NiCr₁₁S₁₆ [C2/m, monoclinic] | HSE06 hybrid DFT | calculated energy band gap 0.19 eV
Ag₂MgGeSe₄ [I-4, tetragonal] | GW (G₀W₀@r2SCAN) | calculated energy band gap 1.89 eV
Tl₃Np₂O₇ [P-1, triclinic] | r2SCAN meta-GGA | calculated energy band gap 1.08 eV
CaLa2S4 [I-42d] | GW (G₀W₀@r2SCAN) | calculated energy band gap 3.49 eV; vs lab value: CaLa2S4 (Th3P4 type, I-43d): band gap = 2.7 eV (powder)
Ca5Sb2P [Pnma] | r2SCAN+rVV10 | calculated energy band gap 0.59 eV
Cu₂CdSiTe₂Se₂ [Fmm2, orthorhombic] | GW (G₀W₀@r2SCAN) | calculated energy band gap 1.24 eV
Ca3PaPu2N6 [C2/m] | HSE06 hybrid DFT | calculated energy band gap 0.77 eV
Ni(CO3)(O2) [P1] | r2SCAN+U+rVV10 | calculated energy band gap 1.84 eV
SrTiO₃ [R-3c, rhombohedral] | GW (G₀W₀@r2SCAN) | calculated energy band gap 3.52 eV; vs lab value: SrTiO3 (perovskite): band gap = 3.2 eV (approximate value)
GdNb₂O₆ [P-1, triclinic] | HSE06 hybrid DFT | calculated energy band gap 1.28 eV
fluorite ThO₂ | GW (G₀W₀@r2SCAN) | calculated energy band gap 6.53 eV; vs lab value: band gap = 5.75 eV
Lu2Ru0.75Ti1.25O7 [Fd-3m], random alloy | HSE06 hybrid DFT | calculated energy band gap 2.14 eV
Bi₆Cu₃S₁₀I [Pnma, orthorhombic], on the r2SCAN structure | G₀W₀@r2SCAN, plus r2SCAN's shift by spin-orbit coupling | calculated energy band gap 1.00 eV
NbO₂ [P2₁/c, monoclinic] | HSE06 hybrid DFT | calculated energy band gap 0.54 eV; vs lab value: NbO2 (I41/a): band gap = 0.88 eV
Cu₂HgSiS₄ [Pmn2₁, orthorhombic] | GW (G₀W₀@r2SCAN) | calculated energy band gap 1.57 eV
Cu₂ZnSnS₄ [P-42c, tetragonal] | GW (G₀W₀@r2SCAN) | calculated energy band gap 1.17 eV
Ca₂VWO₆ [I4/m, tetragonal] | HSE06 hybrid DFT | calculated energy band gap 1.14 eV
K₂CuGa₃Se₆ [C2/c, monoclinic], on the r2SCAN+rVV10 structure | G₀W₀@r2SCAN | calculated energy band gap 2.72 eV
Rb₈I₄Br₃ [C2/m, monoclinic] | HSE06 hybrid DFT | calculated energy band gap 0.61 eV
MnCr₂SbO₈ [Cmmm, orthorhombic] | HSE06 hybrid DFT | calculated energy band gap 0.44 eV
RbMnUTe₃ [P2₁/m, monoclinic] | r2SCAN+rVV10 | calculated energy band gap 0.13 eV
PbCuAsS₃ [Pmn2₁, orthorhombic], on the r2SCAN structure | G₀W₀@PBE | calculated energy band gap 1.74 eV; vs lab value: band gap = 1.31 eV (orthorhombic)
Li₂CoFeO₄ [Imma, orthorhombic] | HSE06 hybrid DFT | calculated energy band gap 2.91 eV
Cr₂TaO₆ [P-31m, trigonal] | HSE06 hybrid DFT | calculated energy band gap 0.48 eV
RbMnH2Cl8 [P-1] | HSE06 hybrid DFT | calculated energy band gap 1.26 eV
CuThI [P-3m1, trigonal] | r2SCAN+rVV10 | calculated energy band gap 0.24 eV
Ag2GeTe2Se [Cmc21] | GW (G₀W₀@HSE06) | calculated energy band gap 0.87 eV
K₂RhO₃ [P6₃/mcm, hexagonal] | HSE06 hybrid DFT | calculated energy band gap 1.65 eV
Cu₃PS₄ [I-42m, tetragonal] | GW (G₀W₀@r2SCAN) | calculated energy band gap 2.03 eV
Rb₃Ce₃GeS₈ [R-3m, rhombohedral] | HSE06 hybrid DFT | calculated energy band gap 1.12 eV
Cu₂MgSnSe₄ [I-4, tetragonal] | GW (G₀W₀@HSE06) | calculated energy band gap 1.28 eV
AgCuZnSnSe4 [I-4] | GW (G₀W₀@HSE06) | calculated energy band gap 1.10 eV; vs lab value: AgCuZnSnSe4 (alloy, I-4): band gap = 1.12 eV (film)